DFT results

Formula & Space group & Method & Volume [Å3/atom] & experimental value \\
\hline
Hf16Ni31HgAl16 & I-4m2 & LDA & 13.4 & - \\
NiSiTe & P213 & r2SCAN+rVV10 & 17.4 & - \\
Ca16NdCu31O64 & P-1 & r2SCAN+U & 11.1 & - \\
AsP3 & Pm & vdW-DF3-opt2 & 20.4 & - \\
TiNb2Co2NiSi3 & Pnma & r2SCAN & 13.1 & - \\
Sr5Ir4As4Br2F4 & I4/mmm & r2SCAN+rVV10 & 19.5 & - \\
Ag13Te & P-1 & r2SCAN+rVV10 & 18.5 & - \\
diaspore (AlO(OH)) & Pnma & r2SCAN+D4 & 7.3 & volume 7.38 Å³/atom (diffraction) \\
LiMg7AlV6O15 & P1 & r2SCAN+U & 9.5 & - \\
Sr3PbGa2Ta2O12 & R-3 & r2SCAN & 12.3 & - \\
Ba2TiO4 & Fmm2 & HSE06 & 15.3 & Ba2TiO4 (P21/c): volume 17.61 Å³/atom (diffraction) \\
Li4MgO3 & Pbcn & HSE06 & 9.2 & - \\
ordered ZnIn0.5Al1.5Se4 & P-4 & r2SCAN+rVV10 & 24.5 & - \\
MoAs2S & P-1 & r2SCAN & 20.4 & - \\
YSc3Hf5Ge8Se24 & Cm & r2SCAN+D4 & 25.2 & - \\
GdSiSe3 & P21/c & r2SCAN & 24.8 & - \\